When the Ti-Nb-Co-Ru compound Ti2Nb2CoRu3 [Fmmm, #69] ((100) in-plane biaxial strain of -2.25%) is calculated with PBEsol (remark: doubtful), the a-axis lattice constant is 6.359 Å, the lattice constant b is 8.457 Å, the lattice parameter c is 8.530 Å, the density is 9.320 g/cm³, the avg. NN distance rNN is 2.645 Å and the minimum first-shell distance around Nb is 2.645 Å.

When Ba2CoWO6 [Fm-3m] is calculated with PBE+U, the a-axis lattice constant is 8.208 Å. In the lab, Ba2CoWO6 (Fm-3m) shows a = 8.108 Å (diffraction).

When the Ta-Ru-Ag compound TaRu2Ag [Fm-3m, #225] is calculated with PBEsol, the a-axis lattice constant is 6.226 Å, the density is 13.51 g/cm³, the avg. NN distance rNN is 2.696 Å, the minimum first-shell distance around Ta is 2.696 Å and the longest Ta bond length in the first coordination shell is 2.696 Å.

When the potassium bismuth hafnium oxide KBiHf2O6 [Pmm2, #25] (at p = 7.5 GPa) is calculated with PBEsol, the a-axis lattice constant is 4.016 Å, the lattice constant b is 8.171 Å, the lattice parameter c is 4.098 Å, the density is 8.657 g/cm³, the avg. NN distance rNN is 2.119 Å and the minimum first-shell distance around K is 2.805 Å.

When W2Mo2S7Se [P3m1] (at 1 GPa) is calculated with r2SCAN+D3(BJ), the a-axis lattice constant is 3.176 Å, the lattice parameter c is 24.53 Å, the density is 6.687 g/cm³, the avg. NN distance rNN is 2.411 Å, the minimum first-shell distance around S is 2.398 Å and the longest S bond length in the first coordination shell is 2.405 Å.

When In3Te2S [P-3m1] is calculated with r2SCAN, the a-axis lattice constant is 4.284 Å, the lattice parameter c is 10.42 Å, the density is 6.331 g/cm³, the avg. NN distance rNN is 2.966 Å, the minimum first-shell distance around S is 2.886 Å and the longest S bond length in the first coordination shell is 2.886 Å.

When Au3CuSn4 [C2/m] is calculated with r2SCAN, the a-axis lattice constant is 13.15 Å, the lattice constant b is 4.336 Å, the lattice parameter c is 7.438 Å, the density is 10.71 g/cm³, the avg. NN distance rNN is 2.731 Å and the interaxial angle β in the conventional cell is 124.3 °.

We ran PBEsol on WZn6TeN8 [Pm, #6] (-2.4% axial strain in the [001] direction) and found that its a-axis lattice constant is 5.368 Å, its lattice constant b is 6.590 Å, its lattice parameter c is 5.514 Å, its density is 6.945 g/cm³, its avg. NN distance rNN is 1.951 Å and its minimum first-shell distance around N is 1.870 Å.

When ordered WS1.5Se0.5 [P3m1, #156] is calculated with PBE+D3(BJ), the a-axis lattice constant is 3.184 Å, the lattice parameter c is 12.30 Å, the density is 8.348 g/cm³, the avg. NN distance rNN is 2.430 Å, the minimum first-shell distance around S is 2.406 Å and the longest S bond length in the first coordination shell is 2.414 Å.

We ran PBEsol on zinc blende AlSb and found that its a-axis lattice constant is 6.157 Å, its density is 4.233 g/cm³, its avg. NN distance rNN is 2.666 Å, its minimum first-shell distance around Al is 2.666 Å and its longest Al bond length in the first coordination shell is 2.666 Å. Experiment gives it a = 6.13 Å (zincblende, 293 K) and a density of 4.26 g/cm³ (cubic, 298 K).

When the Ag-Cu-Sn compound Ag2CuSn [Pmn21, #31] is calculated with r2SCAN, the a-axis lattice constant is 4.634 Å, the lattice constant b is 5.006 Å, the lattice parameter c is 5.969 Å, the density is 9.547 g/cm³ and the avg. NN distance rNN is 2.827 Å.

When PbAg2GeTe4 [Ama2, #40] ((001) in-plane biaxial strain of -0.8%) is calculated with r2SCAN, the a-axis lattice constant is 11.10 Å, the lattice constant b is 11.36 Å, the lattice parameter c is 7.995 Å, the density is 6.631 g/cm³, the avg. NN distance rNN is 2.702 Å and the minimum first-shell distance around Pb is 3.144 Å.

We ran rVV10 on the scandium niobium zirconium fluoride ScNbZr2F6 [Amm2, #38] (remark: doubtful: the cell's symmetry or starting geometry may have kept it from a lower structure) and found that its a-axis lattice constant is 5.629 Å, its lattice constant b is 3.150 Å, its lattice parameter c is 17.81 Å, its density is 4.567 g/cm³, its avg. NN distance rNN is 2.199 Å and its minimum first-shell distance around Zr is 2.122 Å.

We ran PBE+U on the strontium iron vanadium fluoride SrFeVF10 [Pc, #7] and found that its a-axis lattice constant is 5.775 Å, its lattice constant b is 10.60 Å, its lattice parameter c is 7.677 Å and its interaxial angle β in the conventional cell is 109.8 °.

We ran rev-vdW-DF2 on GeZnSSe [P-6m2] and found that its a-axis lattice constant is 3.814 Å, its lattice parameter c is 16.93 Å, its density is 3.877 g/cm³, its avg. NN distance rNN is 2.417 Å, its minimum first-shell distance around Zn is 2.228 Å and its longest Zn bond length in the first coordination shell is 2.228 Å.

We ran PBE on the cadmium arsenide CdAs [Pbca, #61] and found that its a-axis lattice constant is 6.106 Å, its lattice constant b is 7.937 Å, its lattice parameter c is 8.170 Å, its density is 6.285 g/cm³ and its avg. NN distance rNN is 2.577 Å. In experiments on CdAs (Pbca), a = 5.993, b = 7.819, c = 8.011 Å (powder, X-ray diffraction, on the paper's own axes) and the density is 6.63 g/cm³ (orthorhombic).

We ran PBEsol on the Ta-Cu compound TaCu [C2/m, #12] (-1% axial strain in the [100] direction) and found that its a-axis lattice constant is 12.36 Å, its lattice constant b is 4.164 Å, its lattice parameter c is 6.668 Å, its density is 13.58 g/cm³, its avg. NN distance rNN is 2.490 Å and its minimum first-shell distance around Ta is 2.506 Å.

We ran PBEsol on LiFeAs [P4/nmm] and found that its a-axis lattice constant is 3.743 Å, its lattice parameter c is 6.098 Å, its density is 5.352 g/cm³, its avg. NN distance rNN is 2.441 Å, its minimum first-shell distance around As is 2.321 Å and its longest As bond length in the first coordination shell is 2.321 Å. In experiments on it, a = 3.77, c = 6.351 Å (tetragonal, powder X-ray diffraction).

When the Hf-Pd-Cd compound Hf4PdCd [C2/m, #12] is calculated with PBE, the a-axis lattice constant is 12.26 Å, the lattice constant b is 3.243 Å, the lattice parameter c is 6.501 Å, the density is 12.41 g/cm³, the avg. NN distance rNN is 2.978 Å and the interaxial angle β in the conventional cell is 105.0 °.

We ran PBEsol on TiHfPbSrO6 [Pmm2, #25] (-1.2% axial strain in the [100] direction) and found that its a-axis lattice constant is 5.551 Å, its lattice constant b is 5.658 Å, its lattice parameter c is 4.165 Å, its density is 7.834 g/cm³, its avg. NN distance rNN is 2.053 Å and its minimum first-shell distance around Sr is 2.620 Å.

We ran r2SCAN on the Y-Ta-Ag-Cu compound YTaAg2Cu8 [R3m, #160] ((0001) in-plane biaxial strain of -2%) and found that its a-axis lattice constant is 4.808 Å, its lattice parameter c is 24.63 Å, its density is 10.04 g/cm³, its avg. NN distance rNN is 2.541 Å, its minimum first-shell distance around Y is 2.827 Å and its longest Y bond length in the first coordination shell is 3.143 Å.

We ran PBE on the hafnium niobium carbide Hf3NbC4 [Pm-3m, #221] (at p = 8 GPa) and found that its a-axis lattice constant is 4.557 Å, its density is 11.87 g/cm³, its avg. NN distance rNN is 2.278 Å, its minimum first-shell distance around Nb is 2.278 Å, its longest Nb bond length in the first coordination shell is 2.278 Å and its ΔV/V0 is -2.899 %.

When Mn3VP4O16 [Pm, #6] is calculated with PBE+U, the a-axis lattice constant is 4.905 Å, the lattice constant b is 6.001 Å, the lattice parameter c is 9.944 Å and the interaxial angle β in the conventional cell is 90.90 °.

We ran PBE+D3(BJ) on the platinum telluride PtTe2 [P-3m1, #164] and found that its a-axis lattice constant is 4.054 Å, its lattice parameter c is 5.073 Å, its density is 10.36 g/cm³, its avg. NN distance rNN is 2.705 Å, its minimum first-shell distance around Te is 2.705 Å and its longest Te bond length in the first coordination shell is 2.705 Å. As measured, it has a = 4.01, c = 5.201 Å (CdI2 type) and a density of 10.16 g/cm³ (moncheite).

When the cesium rubidium lithium chloride CsRbLi4Cl6 [C2/m, #12] ((001) in-plane biaxial strain of +1%) is calculated with PBE, the a-axis lattice constant is 6.971 Å, the lattice constant b is 12.71 Å, the lattice parameter c is 6.888 Å, the density is 2.549 g/cm³, the avg. NN distance rNN is 2.593 Å and the minimum first-shell distance around Rb is 3.444 Å.

We ran PBEsol on BaB2ZrO6 [R-3, #148] ((0001) in-plane biaxial strain of -2%) and found that its a-axis lattice constant is 5.068 Å, its lattice parameter c is 17.46 Å, its density is 4.439 g/cm³, its avg. NN distance rNN is 1.578 Å, its minimum first-shell distance around Zr is 2.074 Å and its longest Zr bond length in the first coordination shell is 2.074 Å.

When the silver hafnium molybdenum fluoride Ag2HfMoF12 [Cmmm, #65] is calculated with rev-vdW-DF2, the a-axis lattice constant is 7.249 Å, the lattice constant b is 7.268 Å, the lattice parameter c is 9.507 Å, the density is 4.762 g/cm³, the avg. NN distance rNN is 1.972 Å and the minimum first-shell distance around Ag is 2.264 Å.

When Ta3HfC2N2 [P3m1, #156] (-0.8% axial strain in the [0001] direction) is calculated with PBE, the a-axis lattice constant is 3.093 Å, the lattice parameter c is 11.27 Å, the density is 13.75 g/cm³, the avg. NN distance rNN is 2.263 Å, the minimum first-shell distance around C is 2.228 Å and the longest C bond length in the first coordination shell is 2.302 Å.

When Cs3Cu8Se6 [C2/m] is calculated with PBEsol, the a-axis lattice constant is 18.79 Å, the lattice constant b is 3.977 Å, the lattice parameter c is 10.37 Å, the density is 6.250 g/cm³, the avg. NN distance rNN is 2.585 Å and the interaxial angle β in the conventional cell is 108.8 °. In the lab, Cs3Cu8Se6 (C2/m) shows a = 19.076, b = 4.078, c = 10.449 Å (diffraction, on the paper's own axes).

When the Y-Cu-Ga compound Y2CuGa8 [P4/mmm, #123] is calculated with r2SCAN, the a-axis lattice constant is 4.301 Å, the lattice parameter c is 10.90 Å, the density is 6.581 g/cm³, the avg. NN distance rNN is 2.756 Å, the minimum first-shell distance around Cu is 2.522 Å and the longest Cu bond length in the first coordination shell is 2.522 Å.

When Ru9Rh [P-6m2] (-3% biaxial strain in the (0001) plane) is calculated with r2SCAN, the a-axis lattice constant is 2.626 Å, the lattice parameter c is 21.75 Å, the density is 12.95 g/cm³, the avg. NN distance rNN is 2.623 Å, the minimum first-shell distance around Ru is 2.619 Å and the longest Ru bond length in the first coordination shell is 2.690 Å.

When the lead bismuth tantalum oxide Pb2BiTaO6 [P4/mmm, #123] is calculated with PBEsol, the a-axis lattice constant is 4.210 Å, the lattice parameter c is 8.461 Å, the density is 9.967 g/cm³ and the avg. NN distance rNN is 2.222 Å.